{"compound": "Ge13Sn3", "space_group": "#8", "method": "PET-OMat-S (machine-learned potential)", "V/N [Å^3/atom]": 26.3}
{"compound": "ceria (cerium dioxide)", "system": "(001) in-plane biaxial strain of +1%, no out-of-plane cell relaxation", "method": "PBE+D3", "strain-induced change in total energy [meV atom⁻¹]": 3.322, "average in-plane stress (tensile positive) [GPa]": 4.200}
{"compound": "GeSi4Sn3", "space_group": "#8", "system": "(001) biaxial strain, ε = -4.5%", "method": "DFT-r2SCAN", "electronic DOS in a window of about ±0.2 eV centered on the Fermi energy [states/eV per atom]": 0.165, "strain-induced change in total energy [meV atom⁻¹]": 42.31, "average in-plane stress (tensile positive) [GPa]": -5.899}
{"compound": "Cs3As", "space_group": "Fm-3m", "system": "at 2 GPa", "method": "DFT (LDA)", "incompressibility [GPa]": 28}
{"compound": "orthorhombic lanthanum scandate", "system": "uniaxial strain ε = +3% along [100]", "measured": "unstrained LaScO3 (Pnma): volume = 13.31 Å³/atom (diffraction)", "method": "MACE-MPA-0 (machine-learned potential)", "V/N [Å^3/atom]": 13.7}
{"compound": "PdNiGe2", "space_group": "Pmn21", "system": "-0.5% uniaxial strain along [100]", "method": "DFT-PBE", "V/N [Å^3/atom]": 15.5}
{"compound": "HgPbO3", "space_group": "R32", "system": "+1% biaxial strain in the (0001) plane", "method": "DFT-PBEsol", "remark": "doubtful", "electronic DOS in a window of about ±0.2 eV centered on the Fermi energy [states/eV per atom]": 0.165}
{"compound": "Zn", "space_group": "R-3m", "measured": "Zn (P63/mmc): volume = 15.21 Å³/atom (diffraction)", "method": "DFT-PBE", "V/N [Å^3/atom]": 15.6}
{"compound": "AlGaO4Zn", "space_group": "#160", "system": "uniaxial strain ε = +1.5% along [11-20]", "method": "DFT-PBE", "V/N [Å^3/atom]": 10.7}
{"compound": "GeO6Ti2", "space_group": "#5", "method": "DFT-PBEsol", "calculated VBM–CBM gap [eV]": 3.81}
{"compound": "Ga6N5P", "space_group": "#157", "method": "DFT-r2SCAN", "hole effective mass (harmonic mean over directions) [m_0]": 0.435}
{"compound": "manganese metagermanate ilmenite", "system": "uniaxial strain ε = -2.4% along [0001]", "method": "DFT-r2SCAN", "mean lateral strain ε_lat [%]": 0.560}